Within r2SCAN, Gd2W2O9 (#14) is found to have a density of 8.51 g/cm³, an energy above competing phases of 0 meV/atom and a cohesive energy of 6.79 eV/atom.

Within r2SCAN, a (102)-oriented surface of HZO (HfZrO4) (#4) is found to have a surface energy of 1.5 J/m².

PbSn2O6 (#150) was studied in r2SCAN, where its volume equals 13 Å³ per atom.

Ca4ScN3 (#166) (spin-orbit: if heavy) was studied in r2SCAN, where its phonon-limited resistivity at 300 K along the best direction in r2SCAN, with any correction for spin-orbit coupling equals 5.09 μΩ cm, its ratio of the highest to the lowest resistivity by direction in r2SCAN, with any correction for spin-orbit coupling equals 131.62, its phonon-limited resistivity at 77 K by Ziman's formula in r2SCAN, with any correction for spin-orbit coupling equals 0.64 μΩ cm, its rise of the phonon-limited resistivity with temperature at 300 K in r2SCAN, with any correction for spin-orbit coupling equals 0.422 % per K, its Drude lifetime of the electrons at 300 K in r2SCAN, with any correction for spin-orbit coupling equals 90.3 fs and its plasma energy in r2SCAN, with any correction for spin-orbit coupling equals 2.67 eV.

CaZn2Al2Ge2 (#164) was studied in r2SCAN, where its formation energy equals -0.3 eV per atom.

Within r2SCAN, Ni3InSn2 (#191) is found to have a formation energy of -0.2 eV per atom.

ZnMoO4 (P2/c) was studied in HSE06, where its calculated band gap equals 3.6 eV. Measurements on it find a band gap of 3.17 eV (powder, diffuse reflectance).

Within r2SCAN, HfPd4Al (#139) is found to have a magnetic moment of 0.0 μB per atom.

Ba3Ir2O9 (#194) was studied in HSE06, where its formation energy equals -1.7 eV per atom.

Within Boltzmann equation in r2SCAN, CsAg3S2 (#164) (temperature: 300) is found to have a mean lattice thermal conductivity at 300 K by the Boltzmann equation in r2SCAN of 0.74 W/(m K), a lattice thermal conductivity in its worst direction at 300 K by the Boltzmann equation in r2SCAN of 0.35 W/(m K), a ratio of the best direction's lattice thermal conductivity to the worst's at 300 K by the Boltzmann equation in r2SCAN of 2.67, a mean width of the phonons, as a share of their frequency, at 300 K by the Boltzmann equation in r2SCAN of 4.59 % and a share of the lattice thermal conductivity that is tunnelling between modes at 300 K by the Boltzmann equation in r2SCAN of 14.29 %.

CaAlTiN3 (#9) was studied in PBEsol, where its volume equals 13 Å³ per atom.

Within r2SCAN, Pd2AgHg (I4/mmm) is found to have a formation energy of -0.2 eV per atom.